When ordered W0.5Mo0.5Se2 (C2/m) (-1.5% uniaxial deformation along [010]) is calculated with PBE+D3(BJ), the maximum first-shell Se–neighbour separation r_max is 2.537 Å and the avg. transverse strain εT is 0.259 %.
We ran PBEsol on HfTa8AlC6 (P-6m2) and found that its heat of formation is -0.6 eV per atom.
We ran PBEsol on Co2Hf (Fd-3m) and found that its heat of formation is -0.4 eV per atom. Experiment gives it a formation enthalpy of -118.2 kJ/mol (298 K, direct synthesis calorimetry).
We ran GFN1-xTB (tight binding) on GeN4Si2 (Imma) (+2.4% uniaxial deformation along [100]) and found that its calculated smallest valence-to-conduction band gap at the same k-point is 1.165 eV.
We ran SCAN on ReW (Pm-3m) and found that its calculated energy gap is 0.0 eV.
We ran r2SCAN on CdSSeZn (Pmm2) and found that its hole effective mass mh* harmonically averaged over directions is 0.323 m0.
When cubic O2Ti (Fm-3m) is calculated with LAK (remark: doubtful: it includes the strain energy of another functional's geometry), the relative energy vs. the P21/c polymorph is 228.4 meV atom⁻¹.
We ran HSEsol on LaNaO2 (I41/amd) and found that its calculated energy gap is 4.4 eV.
We ran PBEsol on CsRb3Se6 (Cm) and found that its heat of formation is -0.8 eV per atom.
We ran r2SCAN on ordered ZnSe0.5Te0.5 (P3m1) (-1.5% equibiaxial strain in (11-20)) and found that its energy relative to the unstrained structure is 4.388 meV atom⁻¹ and its mean in-plane stress σ∥ (positive = tensile) is -1.621 GPa.
When Ga2Al5As7 (C2) (C2 order with 52% unlike pairs) is calculated with PBE (remark: doubtful: it includes the strain energy of another functional's geometry), the configurational energy relative to the ordered C2 structure containing 48% unlike pairs is 0.124 meV atom⁻¹.
When MnP-type FeP (Pnma) is calculated with PBEsol, the length of lattice vector a is 5.122 Å, the unit-cell parameter b is 3.023 Å, the cell parameter along the c axis is 5.733 Å, the density is 6.498 g cm⁻³, the ⟨dNN⟩ is 2.215 Å and the d_min(Fe–first shell) is 2.215 Å. Measurements on FeP (Pnma) find a = 5.099, b = 3.251, c = 5.695 Å (diffraction, on the paper's own axes) and a density of 6.07 g/cm³ (MnP type, 298 K).
We ran PBEsol on NaReO4 (I41/a) and found that its electron effective mass is 2.95 m0.
We ran PBEsol on FeNiPdPt (Pmmm) (P = 16 GPa) and found that its electronic density of states near the Fermi level (within about 0.2 eV) is 0.844 states/eV per atom, its ⟨vF⟩ is 3.091 10⁵ m/s, its spin polarisation near the Fermi level is -56.29 % and its largest single-site spin moment (m_max) is 3.039 Bohr magnetons.
We ran PBEsol on PtBi (P63/mmc) (on the lattice of PtSb) (remark: without LO-TO splitting) and found that its highest Γ-point phonon frequency is 191 cm⁻¹.
We ran HSE06 on ordered Rb0.5Li0.5S (P3m1) and found that its calculated energy gap is 2.5 eV.